Calculated properties

P$_{2}$TaV(010) surface [Imm2, orthorhombic], film thickness 9.9 Å by optB86b-vdW -> E$_{vac}$ − E$_{F}$ 4.93 eV
Al$_{3}$CuHf$_{2}$(010) surface [Cm, monoclinic], film thickness 6.4 Å by PBEsol -> E$_{vac}$ − E$_{F}$ 4.47 eV
FeB-type NiY(010) surface, film thickness 8.1 Å by PBEsol -> E$_{vac}$ − E$_{F}$ 3.46 eV
S$_{2}$Se$_{2}$SnZr [Pm, monoclinic], sheet, 3-layer by r2SCAN+rVV10 -> E$_{vac}$ − E$_{F}$ 6.17 eV
Al$_{2}$CoNi, (110) film, approximately 10 Å thick, with Cu on the outermost Al sites by PBEsol -> E$_{vac}$ − E$_{F}$ 4.66 eV
FeSi-type cobalt monosilicide(001) surface, film thickness 17.7 Å by rVV10 -> E$_{vac}$ − E$_{F}$ 4.71 eV [expt.: CoSi (P213): work function = 4.87 eV (polycrystal)]
BiSbSe$_{4}$Tl$_{2}$(010) surface [C2/m, monoclinic], film thickness 10.5 Å by LDA -> E$_{vac}$ − E$_{F}$ 4.51 eV
AuGaS$_{2}$ [R3m, rhombohedral], sheet, 2-layer by PBE+D3(BJ) (remark: doubtful) -> E$_{vac}$ − E$_{F}$ 4.29 eV
NbW(010) surface [Cmmm, orthorhombic], film thickness 11.4 Å by PBEsol+SOC -> E$_{vac}$ − E$_{F}$ 4.66 eV
AsNiRh(100) surface [P4/nmm, tetragonal], film thickness 3.6 Å by PBEsol -> E$_{vac}$ − E$_{F}$ 4.88 eV
MgIn2Sb [Cm], (010) surface, 8.2 Å film by PBE+D3(BJ) -> E$_{vac}$ − E$_{F}$ 3.90 eV
NaS$_{4}$ScY$_{2}$(010) surface [C2/m, monoclinic], film thickness 3.9 Å by r²SCAN -> E$_{vac}$ − E$_{F}$ 2.41 eV
Co, (0001) film, about 14 Å thick, with Pd for the outermost Co by WC -> E$_{vac}$ − E$_{F}$ 5.26 eV
NbTa(110) surface [Pm-3m, cubic], film thickness 13.9 Å by PBEsol -> E$_{vac}$ − E$_{F}$ 4.71 eV
fcc iridium(110) surface, film thickness 16.3 Å by PBEsol+SOC -> E$_{vac}$ − E$_{F}$ 5.04 eV [expt.: work function = 5.42 eV (single crystal, (110) face, recommended value from a review of measurements)]
CuAl2-type FeZr$_{2}$(101) surface, film thickness 6.3 Å by LDA -> E$_{vac}$ − E$_{F}$ 4.05 eV
SSeTa [P2$_{1}$/m, monoclinic], sheet, 5-layer by rev-vdW-DF2 -> E$_{vac}$ − E$_{F}$ 5.05 eV
CHfN$_{2}$Zr$_{2}$(010) surface [Imm2, orthorhombic], film thickness 6.9 Å by PBE -> E$_{vac}$ − E$_{F}$ 2.60 eV
Zr (zirconium), (0001) film, approximately 13 Å thick, with Nb on the outermost Zr sites by BLYP -> E$_{vac}$ − E$_{F}$ 3.94 eV
MoReS4 [Pmma], sheet, 1 layer by LDA -> E$_{vac}$ − E$_{F}$ 4.76 eV
As$_{2}$Ni$_{4}$Zr(001) surface [P4$_{2}$/mnm, tetragonal], film thickness 9.3 Å by PBE -> E$_{vac}$ − E$_{F}$ 4.36 eV
AsNbSi(100) surface [P4/nmm, tetragonal], film thickness 6.9 Å by PBE -> E$_{vac}$ − E$_{F}$ 4.46 eV
TiW$_{2}$(001) surface [Fmmm, orthorhombic], film thickness 13.3 Å by PBE -> E$_{vac}$ − E$_{F}$ 5.16 eV
α-lanthanum(0001) surface, film thickness 6.1 Å by revPBE -> E$_{vac}$ − E$_{F}$ 3.12 eV [expt.: La (α, hexagonal, P63/mmc): work function = 3.5 eV]